First-principles data

| Formula | Space group | System | expt. | Method | Result |
|---|---|---|---|---|---|
| MgPd2Sn | Fm-3m | - | - | r2SCAN | 633 nm reflectivity contrast between light polarizations 0 points |
| Tl2TaNbO6 | R3 | - | - | HSE06 | computed energy band gap 3.78 eV |
| ordered CsSn0.5Si1.5As3 | #15 | temperature: 300 | - | r2SCAN | largest principal value of the r2SCAN BTE lattice thermal conductivity tensor at 300 K 1.89 W/(m·K); Tr(κ_L)/3 of the isotopically pure material at 300 K (BTE, r2SCAN functional) 1.39 W/(m·K); relative weight of four-phonon processes in the scattering of heat-conducting phonons at 300 K (r2SCAN Boltzmann transport) 15.4 %; mean free path above which phonons carry half of the heat at 300 K (Boltzmann transport, r²SCAN) 13.0 nm; phononic thermal conductivity κ_ph parallel to the crystallographic a axis at 300 K from the BTE at the r2SCAN level 1.85 W/(m·K); κ_lat,b (300 K, BTE, r2SCAN) 1.89 W/(m·K) |
| Ta4As3 | #12 | - | - | r2SCAN+rVV10 | mass density 11.64 g cm⁻³; formation energy with respect to competing phases 72 meV/atom; cohesive energy 6.60 eV per atom; total density of states (TDOS) at E_F 0.38 per eV per atom |
| IrP2 | Pbca | - | - | r2SCAN | total magnetic moment per atom 0.00 μ_B/atom |
| orthorhombic GeS | Pnma | - | - | a model fitted to full electron-phonon transport (PBEsol, on bands fitted to HSE06's) | optimal orientation-averaged p-type S²σ from a model fitted to full e-ph matrix elements 2.5 μW/(cm K²) |
| SnHgTl2Te4 | #121 | - | - | r2SCAN+rVV10 | bulk modulus K 27 GPa |
| tin monosulfide | #198 | - | SnS (Pnma): electronic permittivity = 19 (single crystal, along b, 300 K, oscillator fit to polarised far-infrared reflectivity) | HSE06, on the structure from r2SCAN+rVV10 | high-frequency dielectric constant (HSE06) 9.10 |